Computed values

Crystal  Space group  Theory  Remark  Result  expt.
Heusler Co2TiSn  Fm-3m, cubic  r2SCAN  -  site magnetic moment (max.) 1.26 μ_B; spontaneous magnetization 0.42 T; unsigned degree of spin polarisation at E_F 100 %; energy advantage of parallel spin alignment over the best alternative arrangement 122 meV per magnetic atom  ordered moment 1.03 μB (for Co, Moment per Co), saturation moment per atom 0.49 μB
MgMnBi  P21/m  r2SCAN  -  site magnetic moment (max.) 3.92 μ_B; spontaneous magnetization 0.00 T; unsigned degree of spin polarisation at E_F 0.00 %; energy advantage of parallel spin alignment over the best alternative arrangement -8 meV per magnetic atom  -
monoclinic Ti2VO5  Cc, monoclinic  r²SCAN+U  -  site magnetic moment (max.) 1.91 μ_B; spontaneous magnetization 0.00 T; energy advantage of parallel spin alignment over the best alternative arrangement -21 meV per magnetic atom  -
tetragonal Ni4Cu5  I4/mmm, tetragonal  PBEsol  the magnetic order is undecided  site magnetic moment (max.) 0.14 μ_B; spontaneous magnetization 0.06 T; unsigned degree of spin polarisation at E_F 36 %; energy advantage of parallel spin alignment over the best alternative arrangement 0.0 meV per magnetic atom  -
LuNiO3  Pnma  r2SCAN  -  site magnetic moment (max.) 1.33 μ_B; spontaneous magnetization 0.23 T; energy advantage of parallel spin alignment over the best alternative arrangement 12 meV per magnetic atom  ordered moment 1.4 μB (for Ni, the larger of two Ni sites' moments, at 2 K, by neutron diffraction, on a powder)
trigonal Be35AuO36  P3m1, trigonal  r2SCAN  the magnetic order is undecided  site magnetic moment (max.) 0.41 μ_B; spontaneous magnetization 0.02 T; energy advantage of parallel spin alignment over the best alternative arrangement 0.0 meV per magnetic atom  -
orthorhombic Sc5MnRh6  Immm, orthorhombic  r2SCAN  -  site magnetic moment (max.) 4.12 μ_B; spontaneous magnetization 0.28 T; unsigned degree of spin polarisation at E_F 19 %; energy advantage of parallel spin alignment over the best alternative arrangement 23 meV per magnetic atom  -
monoclinic SrCaN2  C2/m, monoclinic  r2SCAN  -  site magnetic moment (max.) 0.27 μ_B; spontaneous magnetization 0.00 T; energy advantage of parallel spin alignment over the best alternative arrangement -61 meV per magnetic atom  -
monoclinic MgOsO4  P21/c, monoclinic  r2SCAN  -  site magnetic moment (max.) 0.68 μ_B; spontaneous magnetization 0.00 T; unsigned degree of spin polarisation at E_F 0.00 %; energy advantage of parallel spin alignment over the best alternative arrangement -55.5 meV per magnetic atom  -
orthorhombic chromium antimonate (CrSbO4)  Cmmm, orthorhombic  r²SCAN+U  -  site magnetic moment (max.) 2.44 μ_B; spontaneous magnetization 0.00 T; energy advantage of parallel spin alignment over the best alternative arrangement -2 meV per magnetic atom  -
tetragonal MgFeCrO4  P4122, tetragonal  r²SCANh  -  site magnetic moment (max.) 3.78 μ_B; spontaneous magnetization 0.33 T; energy advantage of parallel spin alignment over the best alternative arrangement -126 meV per magnetic atom  -
Fe2TiGa  Fm-3m  r2SCAN  -  site magnetic moment (max.) 2.56 μ_B; spontaneous magnetization 0.81 T; unsigned degree of spin polarisation at E_F 67 %  -
BaMn2Fe4O11  Cc  r²SCAN+U  -  site magnetic moment (max.) 3.95 μ_B; spontaneous magnetization 0.36 T; energy advantage of parallel spin alignment over the best alternative arrangement -150 meV per magnetic atom  -
tetragonal Fe4In  I4/m, tetragonal  r2SCAN  -  site magnetic moment (max.) 2.79 μ_B; spontaneous magnetization 1.82 T; unsigned degree of spin polarisation at E_F 50 %; energy advantage of parallel spin alignment over the best alternative arrangement 193 meV per magnetic atom  -
monoclinic Co2VSe3  P21/m, monoclinic  r2SCAN  the magnetic order is undecided  site magnetic moment (max.) 2.12 μ_B; spontaneous magnetization 0.00 T; unsigned degree of spin polarisation at E_F 0.00 %  -
hexagonal MnIr3  P63/mmc, hexagonal  r2SCAN  -  site magnetic moment (max.) 3.32 μ_B; spontaneous magnetization 0.00 T; unsigned degree of spin polarisation at E_F 0.00 %; energy advantage of parallel spin alignment over the best alternative arrangement -98 meV per magnetic atom  -
cubic Ba4Ir6O19  I23, cubic  r2SCAN  -  site magnetic moment (max.) 0.43 μ_B; spontaneous magnetization 0.00 T; unsigned degree of spin polarisation at E_F 0.00 %; energy advantage of parallel spin alignment over the best alternative arrangement -8 meV per magnetic atom  -
tetragonal LiMn2Ni9  P4/mmm, tetragonal  r2SCAN  -  site magnetic moment (max.) 3.51 μ_B; spontaneous magnetization 1.11 T; unsigned degree of spin polarisation at E_F 51 %; energy advantage of parallel spin alignment over the best alternative arrangement 9 meV per magnetic atom  -
hexagonal TiCoGa  P-62m, hexagonal  r2SCAN  the magnetic order is undecided  site magnetic moment (max.) 0.93 μ_B; spontaneous magnetization 0.03 T; unsigned degree of spin polarisation at E_F 12 %; energy advantage of parallel spin alignment over the best alternative arrangement -15 meV per magnetic atom  -
tetragonal FePd2Pt2  I4/mmm, tetragonal  r2SCAN  the magnetic order is undecided  site magnetic moment (max.) 3.36 μ_B; spontaneous magnetization 0.00 T; unsigned degree of spin polarisation at E_F 0.00 %; energy advantage of parallel spin alignment over the best alternative arrangement -1 meV per magnetic atom  -
triclinic Li9Mn7O16  P-1, triclinic  r²SCAN+U  the magnetic order is undecided  site magnetic moment (max.) 3.30 μ_B; spontaneous magnetization 0.16 T; energy advantage of parallel spin alignment over the best alternative arrangement -31 meV per magnetic atom  -
spinel CdFe2O4  Fd-3m  HSE06  -  site magnetic moment (max.) 4.06 μ_B; spontaneous magnetization 0.00 T; energy advantage of parallel spin alignment over the best alternative arrangement -10 meV per magnetic atom  -
tetragonal Ti4TaAl3  I4/mcm, tetragonal  r2SCAN  -  site magnetic moment (max.) 0.66 μ_B; spontaneous magnetization 0.00 T; unsigned degree of spin polarisation at E_F 0.00 %; energy advantage of parallel spin alignment over the best alternative arrangement -15 meV per magnetic atom  -
cubic Mo3Zn3N  Fd-3m, cubic  r²SCANh  -  site magnetic moment (max.) 0.07 μ_B; spontaneous magnetization 0.04 T  -